Compound & Symmetry & Case & Method & Remark & Result & experimental value \\
\hline
cubic AgCu$_2$Al & F$\bar{4}$3m, cubic & - & PBEsol & - & lowest zone-center optical phonon frequency (negative if imaginary) 137.1 cm-1 & - \\
AlNbC2 & R-3m & - & RPBE & - & density of states N(E) averaged over approximately E$_F$ ± 0.2 eV 0.183 states/eV per atom; average v$_F$ 6.767 10⁵ m/s & - \\
tetragonal SrSc$_2$ZrO$_6$ & P4/mmm, tetragonal & - & MACE-MPA-0 (machine-learned potential) & - & cell volume per atom 13.0 A^3/atom & - \\
hexagonal VNbC$_2$ & P$\bar{6}$m2, hexagonal & lattice fixed to that of TaNbC$_2$ & PBEsol & - & ⟨d$_{NN}$⟩ 2.125 Å; mean bond length between the V site and its 5 nearest neighbours 2.154 Å & - \\
cubic FeCoPd$_2$ & Fm$\bar{3}$m, cubic & lattice fixed to that of FeCoNi$_2$ & PBEsol & - & density of states N(E) averaged over approximately E$_F$ ± 0.2 eV 1.432 states/eV per atom; average v$_F$ 2.581 10⁵ m/s; spin polarization ratio near the Fermi energy -52.28 %; max. atomic spin moment m$_s$ 2.680 Bohr magnetons & - \\
orthorhombic SnO & Pmn2$_1$, orthorhombic & -1% (010) biaxial strain & HSE03 & - & calculated direct gap E$_g$,dir 2.513 eV & unstrained SnO (P4/nmm): smallest direct gap 2.27 eV \\
cubic TlAu$_2$CrF$_6$ & Fm$\bar{3}$m, cubic & - & PBE+U & - & E$_f$ -1.63 eV/atom & - \\
orthorhombic PbSrHfSnO$_6$ & Pmmm, orthorhombic & under 6 GPa & PBE & - & distance from O to its farthest first-shell neighbor 2.053 Å; relative volume variation -3.539 % & - \\
Al4SbAs3 & P-43m & - & PET-OMat-S+D3(BJ) (machine-learned potential) & - & E$_f$ -0.30 eV/atom & - \\
triclinic CuH$_4$CoO$_4$ & P$\bar{1}$, triclinic & - & rVV10 & - & distance from Cu to its farthest first-shell neighbor 2.030 Å & - \\
trigonal IrS$_2$ & P$\bar{3}$m1, trigonal & - & PBE+D3(BJ) & - & cell volume per atom 16.8 A^3/atom & IrS2 (Pnma): volume 16.54 Å³/atom (diffraction) \\
bismuth iridium niobium sulfide BiIr2NbS8 & Pmn21 & (001) biaxial strain, ε = -1% & optB88-vdW & - & calculated band gap 0.00 eV & - \\
CaFeO2 & P4/mmm & - & SCAN & - & net magnetic moment μ 0.86 μB/atom & - \\
orthorhombic Cd$_4$S$_3$Se & Pmm2, orthorhombic & - & PBE & - & cell volume per atom 26.9 A^3/atom & - \\
trigonal Ga$_2$AlPAs$_2$ & P3m1, trigonal & -0.5% (0001) biaxial strain & PBE & - & cell volume per atom 22.5 A^3/atom & - \\
GeSSe & P3m1 & on the lattice of SnSSe & PBE & - & calculated band gap 0.00 eV & - \\
tetragonal HfO$_2$ & P4$_2$/nmc, tetragonal & +2% (001) biaxial strain, out-of-plane dimension fixed & HSE06@PBE & - & calculated band gap 6.20 eV & HfO2 (phase not stated): band gap 6.0 eV (gate dielectric) \\
cubic LiRhPtBi & F$\bar{4}$3m, cubic & under 9 GPa & PET-OMat-S (machine-learned potential) & - & cell volume per atom 15.8 A^3/atom & - \\
Sr2TiPbO6 & Fm-3m & - & PBE & doubtful & hole conductivity effective mass (directional harmonic mean) 1.202 m_e & - \\
Mo2PtNiSi4 & Pm & on the lattice of Ti2PtNiSi4 & PBEsol & - & ⟨d$_{NN}$⟩ 2.440 Å; mean bond length between the Mo site and its 10 nearest neighbours 2.659 Å & - \\
monoclinic CoCuAl$_5$ & Cm, monoclinic & +1.2% uniaxial strain parallel to [010] & LDA & - & cell volume per atom 13.8 A^3/atom & - \\
tetragonal Ni$_3$Os & I4/mmm, tetragonal & - & SevenNet-l3i5 (machine-learned potential) & - & G$_{Hill}$ 102.1 GPa; modulus of elasticity (Hill average) 277.9 GPa; C$_{11}$ 398.6 GPa; C$_{12}$ 313.6 GPa; C$_{13}$ 280.7 GPa; C$_{33}$ 433.1 GPa & - \\
4H-Ge & - & +1.5% (10$\bar{1}$0) biaxial strain & MACE-MPA-0 (machine-learned potential) & - & cell volume per atom 24.0 A^3/atom & unstrained Ge (Fd-3m): volume 22.64 Å³/atom (298 K, diffraction) \\
trigonal W$_2$S$_3$Se & P$\bar{3}$m1, trigonal & P$\bar{3}$m1 atomic arrangement with 20% mixed pairs & GFN1-xTB (tight binding) & doubtful: it relaxed to a cell whose proportions differ from the given one's by over 8% & cell volume per atom 17.4 A^3/atom & - \\
Bi$_2$Te$_2$S & - & sheet & HSE06 & - & calculated direct gap E$_g$,dir 1.773 eV & - \\
trigonal EuAl$_2$Si$_2$ & P$\bar{3}$m1, trigonal & +1% uniaxial strain parallel to [0001] & r2SCAN & - & calculated band gap 0.00 eV & - \\
MgGa2GeN4 & Pmm2 & - & PBEsol & - & G$_{Hill}$ 89.35 GPa; modulus of elasticity (Hill average) 227.0 GPa & - \\
Al$_2$LuO$_6$Y & Imm2, No. 44 & on the lattice of LaYAl2O6 & r2SCAN & - & static dielectric constant κ 47.1 & - \\
wurtzite InP & P6$_3$mc, hexagonal & -2% (0001) biaxial strain & PET-OMAD-S+D3(BJ) (machine-learned potential) & - & lowest zone-center optical phonon frequency (negative if imaginary) 45.55 cm-1 & - \\
orthorhombic Ta$_3$VS$_{10}$ & Pmm2, orthorhombic & under 1 GPa & optB88-vdW & - & calculated band gap 0.00 eV & - \\
CdCl$_2$ & - & sheet & PBE & - & lowest zone-center optical phonon frequency (negative if imaginary) 118.2 cm-1 & - \\
orthorhombic TiVGe$_2$ & Pmmm, orthorhombic & - & r2SCAN & - & density of states N(E) averaged over approximately E$_F$ ± 0.2 eV 0.651 states/eV per atom & - \\